alpha-beryllium dichloride (Ibam), +3.6% isotropic strain within the (001) plane by GW (G₀W₀@PBE) => calculated smallest direct gap 9.496 eV
BiK2SbTe4 (C2/m), lattice fixed to that of Tl2BiSbTe4 by GGA-PBEsol => polycrystalline shear modulus in the Voigt-Reuss-Hill approximation 18.93 GPa, polycrystalline Young's modulus (Hill) 48.81 GPa, Hill-averaged Poisson ratio 0.289, longitudinal wave velocity of the polycrystalline aggregate 3.324 km s⁻¹, polycrystalline transverse sound velocity 1.811 km s⁻¹
VTiC2 (P4/mmm) by MACE-MPA-0 (machine-learned potential) => cell volume per atom 9.5 Å^3/atom
IrCo2 (P-3m1) by LDA => magnetization M 1.01 μB per atom
Li8GeO6 (P63cm), uniaxial strain ε = -0.5% along [1-100] by rigid-ion Morse (force field) => cell volume per atom 9.6 Å^3/atom; vs experiment: unstrained Li8GeO6 (P63cm): volume 9.37 Å³/atom (diffraction)
TiMoN2 (P-6m2), P-6m2 order with 6% unlike pairs by GGA-PBE => density of states within about 0.4 eV of the Fermi energy 0.473 states/eV per atom, total energy with respect to the P-6m2 configuration with 12% unlike-atom pairs 6.777 meV per atom
LiZnN (F-43m), +1.6% biaxial strain in the (110) plane, other dimensions held by HSE06@PBE => calculated bandgap energy 1.70 eV; vs experiment: unstrained LiZnN (F-43m): band gap 1.98 eV (photoacoustic spectroscopy)
YSc2In2N5 (I4mm) by GGA-PBE => cell volume per atom 12.9 Å^3/atom
Zr2NSe (P4/mmm) by optB88-vdW => density of states within about 0.2 eV of the Fermi energy 0.615 states/eV per atom, avg. Fermi velocity vF 7.030 10⁵ m/s
Y2GeO5 (yttrium oxyorthogermanate) (C2/c), biaxially strained by +1.6% in the (001) plane, cell otherwise fixed by GGA-PBE => calculated smallest direct gap 3.986 eV
MgPtO2 (R-3m) by GGA-PBE => lattice parameter along the a axis 2.977 Å, c-axis length 18.34 Å, theoretical density 8.901 g/cm³, ⟨dNN⟩ 1.962 Å
B2 ScAl (Pm-3m) by GGA-PBE => theoretical density 3.089 g/cm³, ⟨dNN⟩ 2.929 Å, lattice parameter along the a axis 3.382 Å, Al-site bond length averaged over the 8 nearest neighbours 2.929 Å; vs experiment: a = 3.45 Å (CsCl type, 298 K)
Ti3SiO8 (C2/m), +2% biaxial strain in the (001) plane, other dimensions held by GFN1-xTB (tight binding) => strain energy per atom 9.151 meV per atom, average in-plane stress (σxx + σyy)/2 (tensile > 0) 7.894 GPa
6H-ZnS (P63mc) by GGA-PBEsol => lattice parameter along the a axis 3.784 Å, c-axis length 18.56 Å, theoretical density 4.218 g/cm³, ⟨dNN⟩ 2.318 Å; vs experiment: a = 3.813, c = 18.69 Å (6H), density 4.099 g/cm³ (6H)
Mn2Pb2PAs (P4mm), lattice fixed to that of Na2Mn2PAs by GGA-PBEsol => calculated bandgap energy 0.00 eV
WHfS3Te (P3m1), at 2 GPa by r2SCAN+D3(BJ) => cell volume per atom 20.8 Å^3/atom
ordered Sn0.5Ge0.25Si0.25 (C2/m) by GGA-PBE => lattice parameter along the a axis 14.20 Å, unit-cell edge length b 4.313 Å, c-axis length 7.598 Å, theoretical density 4.901 g/cm³, ⟨dNN⟩ 2.555 Å, conventional-cell β 99.89 deg
NbTa2TiO8 (Cmmm) by GGA-PBE => formation energy from the elements -2.71 eV/atom
ZrCdO2Br2 (P4mm) by PBE+D3(BJ) (remark: doubtful) => reciprocal of the direction-averaged inverse hole effective mass 1.595 m_0
B2 FeV, biaxially strained by -1.5% in the (001) plane, cell otherwise fixed by GGA-PBEsol => density of states within about 0.2 eV of the Fermi energy 1.356 states/eV per atom, avg. Fermi velocity vF 2.785 10⁵ m/s, spin polarisation in the vicinity of the Fermi level 61.60 %, largest atomic spin magnetic moment 0.824 μ_B, strain energy per atom 8.504 meV per atom, average in-plane stress (σxx + σyy)/2 (tensile > 0) -8.033 GPa; vs experiment: unstrained FeV (Pm-3m): ordered moment 0.91 μB (for Fe, ordered alloy, average Fe moment)
TlMn2P3 (P-6m2), under 9 GPa pressure by GGA-PBEsol => theoretical density 7.891 g/cm³, ⟨dNN⟩ 2.382 Å, Tl-site bond length averaged over the 8 nearest neighbours 3.036 Å
Hf2Ti3C2N3 (R3m) by PET-OMat-S (machine-learned potential) => cell volume per atom 10.8 Å^3/atom
ZnReTaHf (F-43m) by GGA-PBE => calculated bandgap energy 0.00 eV
zinc-blende Si0.5Ge0.5 (F-43m) by GFN1-xTB (tight binding) => polycrystalline shear modulus in the Voigt-Reuss-Hill approximation 39.08 GPa, polycrystalline Young's modulus (Hill) 100.2 GPa, total-energy difference E − E_I-4m2 18.36 meV per atom
YCsO2 (P63/mmc) by HSE => calculated bandgap energy 4.25 eV
4H diamond (carbon) by rev-vdW-DF2 => C33 1233 GPa, C44 476.1 GPa, Hill-averaged Poisson ratio 0.068, empirical Vickers hardness estimate 78.78 GPa, longitudinal wave velocity of the polycrystalline aggregate 17.97 km s⁻¹, polycrystalline transverse sound velocity 12.23 km s⁻¹; vs experiment: C (diamond, Fd-3m): Poisson's ratio 0.07 (indenter), microindentation hardness 100 GPa, longitudinal speed of sound 17.5 km/s, transverse speed of sound 12300 m/s
GaAuH4 (Cmmm) by r2SCAN+rVV10 => density of states within about 0.2 eV of the Fermi energy 0.019 states/eV per atom
HfTiRu2O8 (P2/m), +2.4% uniaxial strain along [100] by LAK (remark: doubtful: the average over energy may be far from the value at the Fermi level itself, and can even change the other way) => density of states within about 0.4 eV of the Fermi energy 0.615 states/eV per atom
SnK2I6 (P4/mnc) by GGA-PBE => theoretical density 4.015 g/cm³, ⟨dNN⟩ 3.108 Å, lattice parameter along the a axis 7.988 Å, c-axis length 12.42 Å, average distance from the I site to the atoms in its nearest-neighbour shell 2.915 Å
SnMg3 (Pm-3m) by GGA-PBEsol (remark: without LO-TO splitting) => highest-frequency Γ mode without LO–TO splitting 243 cm-1
PbLi4Se2I2 (P4/mmm), +3.6% [100] uniaxial strain, lateral dimensions fixed by HSE06@PBE => calculated smallest direct gap 1.364 eV
ferrous aluminate spinel, uniaxial strain ε = +2% along [110] by GGA-PBE => theoretical density 4.147 g/cm³, ⟨dNN⟩ 1.937 Å, min. Al–1NN distance 1.924 Å, largest Al–ligand distance in the first coordination shell 1.954 Å, mean transverse normal strain -0.643 %; vs experiment: unstrained FeAl2O4 (hercynite, spinel, Fd-3m): density 4.265 g/cm³ (298 K, X-ray diffraction)